At the vdW-DF2 level, CdClI (C2/m) shows a volume per atom of 34.0 Å³/atom. At the DFT (LDA) level, CoPt₃Ni₂Si₃ (Imm2) (+1% [001] uniaxial strain) shows an average DOS within approximately ±0.2 eV of the Fermi level of 0.694 states/eV per atom. At the DFT-r2SCAN level, MoRe₂B₄ (Immm) shows an average DOS within approximately ±0.2 eV of the Fermi level of 0.466 states/eV per atom. At the HSE06+D3 level, C₂MgN₂Se₂ (P2₁/c) (at 4.5 GPa) shows a computed bandgap energy of 3.67 eV. At the DFT-HSE06 level, B8P6SbAs (Amm2) (-1.2% uniaxial strain along [001]) shows a m_e* of 0.29 m_0. According to r2SCAN+rVV10, 2H-MoTe₂ ((112̄0) in-plane biaxial strain of +1.5%) has a lattice strain Δd/d_0 of the (112̄0) planes of -0.463 %. According to DFT-HSE06, LiS₈ (Cm) (at 1.5 GPa) has an average DOS within approximately ±0.2 eV of the Fermi level of 0.137 states/eV per atom. According to AM05, CrRh₆Ag (P4/mmm) (remark: doubtful: it includes the strain energy of another functional's geometry) has a heat of formation of 0.05 eV per atom. According to DFT-r2SCAN, Nb8Mo (I4/mmm) has an elastic modulus C33 of 269.6 GPa, an elastic modulus C44 of 7.34 GPa and a VRH Poisson's ratio of 0.442. According to GAM, NbRu₄Mo₅ (P4/mmm) has an average DOS within approximately ±0.2 eV of the Fermi level of 1.423 states/eV per atom. According to DFT-PBEsol, Sr₂SH₂ (P3̄m1) (sheared by +6.75% between the [11̄00] and [0001] axes) has a computed bandgap energy of 1.62 eV. At the DFT-HSE06 level, Rb₂AlGaS₄ (C2) (remark: doubtful: the cell may not be fully relaxed) shows a computed bandgap energy of 4.13 eV. According to GW (G₀W₀@r2SCAN), Ca3Cu2Hg2P4 (P-3m1) (remark: doubtful) has a computed lowest direct band-gap energy E_dir of 0.618 eV. At the RS-DDH level, C₁₀H₈N₂ (P2₁/c) (+3% [001] uniaxial strain) shows a computed bandgap energy of 5.82 eV. According to DFT-r2SCAN, Zr₂RuGe₂ (P4/mbm) has a B_0 of 166 GPa. According to DFT-PBEsol, PtCo₃Ni (R3m) (-0.75% [010] uniaxial strain) has a computed bandgap energy of 0.00 eV. At the DFT-PBEsol level, Zr₂MnZn (P4/mmm) (at 5 GPa) shows a volume per atom of 16.1 Å³/atom. At the DFT-r2SCAN level, NiCuCl6 (R-3) shows a volume per atom of 19.8 Å³/atom. According to AM05, FeAl₆Ge₂ (P6̄2m) has a volume per atom of 15.7 Å³/atom. At the DFT-PBEsol level, TiAg₆Al (Pmm2) shows an average DOS within approximately ±0.2 eV of the Fermi level of 0.488 states/eV per atom, a degree of spin polarisation around E_F of 9.19 % and a maximum local spin moment of 0.347 Bohr magnetons. At the DFT-r2SCAN level, K₂ZnCdAs₂ (P4̄m2) (remark: doubtful) shows a direction-averaged hole mass m_h (harmonic mean) of 0.473 m_0. According to DFT-r2SCAN, gamma′-Co₄N (ε_biax = +2.25% in the (001) plane, all other strains zero) has an average DOS within approximately ±0.2 eV of the Fermi level of 0.988 states/eV per atom, a degree of spin polarisation around E_F of -81.33 %, a maximum local spin moment of 2.106 Bohr magnetons, a strain-induced change in total energy of 15.98 meV/atom and an avg. in-plane stress (+ = tension) of 10.72 GPa. Experiment gives Co4N (Pm-3m) an ordered moment of 1.75 μB (film, for Co, 17 K, polarised neutron reflectivity at 0.5 T). According to r2SCANh, Mg₂SiO₄ (P3̄m1) ((0001) in-plane biaxial strain of -0.8%) has a computed bandgap energy of 6.59 eV. Measurements on unstrained Mg2SiO4 (forsterite, Pnma) find a band gap of 8.4 eV (single crystal). According to DFT-PBEsol, TiMn₄Mo (F4̄3m) has a heat of formation of -0.19 eV per atom. According to r2SCAN+rVV10, PtZrSnSe6 (P-31c) has a calculated density of 6.478 g/cm³, a mean nearest-neighbour distance of 2.576 Å, a cell parameter a of 6.493 Å and a c of 12.34 Å. According to r2SCAN+rVV10, GeF₄ (C2/c) has a m_e* of 0.70 m_0. At the DFT-r2SCAN level, Sc4TiNi5 (P4/mmm) shows an average DOS within approximately ±0.2 eV of the Fermi level of 0.775 states/eV per atom. At the rev-vdW-DF2 level, W₃ZrS₇Te (P3m1) ((0001) in-plane biaxial strain of -1.6%) shows a volume per atom of 19.2 Å³/atom. At the DFT-HSE06 level, Ba₂PtNiSb₂ (P6̄m2) shows a net magnetization of 0.06 μ_B/atom. At the DFT-PBEsol level, Zr4HfWN6 (C2/m) shows a B_0 of 170 GPa. At the LC-ωPBE level, Ag₆AsPO₈ (R3) (ε_biax = -4.5% in the (101̄0) plane, all other strains zero) shows a computed lowest direct band-gap energy E_dir of 7.243 eV. According to PET-OMat-S (machine-learned potential), Cu₇Sn₃ (C2/m) (+3% [001] uniaxial strain, lateral dimensions fixed) has a strain-induced change in total energy of 4.222 meV/atom and a uniaxial stress σ (positive in tension) of 2.752 GPa.